DFT results

Task: estimate the DFT (PBE) result for cubic ZnSe (zinc(II) selenide) (#216) (at the lattice parameters of ZnS).
Answer: computed band gap 2.03 eV
In the lab, unstrained ZnSe (phase not stated) shows a band gap of 2.82 eV (direct (Γ), extrapolated to 0 K).

Q: What does r2SCAN meta-GGA give for orthorhombic Ag₅CuGe₂ (#25) (remark: doubtful: it includes the strain energy of another functional's geometry)?
A: The formation energy per atom is 0.16 eV/atom.

Task: estimate the DFT (PBE) result for YBiCr2O6 (R3) (+3.6% biaxial strain in the (0001) plane, other dimensions held).
Answer: largest local spin magnetic moment μ_spin 2.744 Bohr magnetons, elastic strain energy 32.97 meV atom⁻¹ and avg. in-plane stress (+ = tension) 10.76 GPa

Q: What does r2SCAN meta-GGA give for Th3Al2 (P4/mbm) (+1.5% biaxial strain in the (001) plane)?
A: The mean atomic volume is 27.9 Å³ per atom.

Q: What does HSE06@PBE give for a two-dimensional crystal of ordered GeS₀.₅Se₀.₅?
A: The IP is 5.08 eV.

Q: What does r2SCAN meta-GGA give for a two-dimensional crystal of NbWZrS₆?
A: The workfunction is 6.08 eV.

Q: What does vdW-DF give for YSc2InN4 (Pmmm)?
A: The electron effective mass is 0.31 mₑ.

Task: estimate the DFT (PBEsol) result for orthorhombic MnFeCo₂ (#44) (-2.4% equibiaxial strain in (001)) (remark: doubtful).
Answer: elastic strain energy 18.44 meV atom⁻¹

Task: estimate the DFT (PBE) result for rhombohedral YSc₄N₅ (#166).
Answer: length of lattice vector a 3.249 Å, c lattice constant 39.78 Å, theoretical density 4.641 g cm⁻³ and mean nearest-neighbor separation 2.288 Å

Q: What does GFN1-xTB (tight binding) give for GeC5 (P3m1)?
A: The computed band gap is 1.69 eV.

Task: estimate the r²SCAN+SOC result for ThCu2Si2 (P4/nmm).
Answer: N(E) within ~0.2 eV of EF 0.247 states/eV per atom

Task: estimate the rSCAN result for perovskite potassium tantalum oxide.
Answer: formation energy per atom -2.96 eV/atom
As measured, it has a formation enthalpy of -1408 kJ/mol (perovskite, powder, calorimetry).

Q: What does HSE06 hybrid DFT give for monoclinic Sn₄AsF₄Cl (#8) (under 1.5 GPa pressure) (remark: doubtful: the step to a band edge, which was taken from another method's bands, may not hold here)?
A: The computed band gap is 0.70 eV.

Q: What does PET-MAD-S 1.6 (machine-learned potential) give for tetragonal MgCu₂GeTe₄ (#82)?
A: The Voigt–Reuss–Hill shear modulus is 18.93 GPa, the Hill-averaged Young's modulus is 50.23 GPa, the elastic modulus C11 is 63.32 GPa, the elastic modulus C12 is 40.43 GPa, the elastic modulus C13 is 41.08 GPa and the elastic modulus C33 is 63.53 GPa.

Task: estimate the revPBE result for TiSSe (P3m1) (on the lattice of ZrSSe).
Answer: computed Eg^dir 0.285 eV

Task: estimate the DFT (PBEsol) result for hexagonal Mg₄As₂S (#187) (P-6m2 chemical order, 50% hetero-pairs).
Answer: formation energy per atom -0.53 eV/atom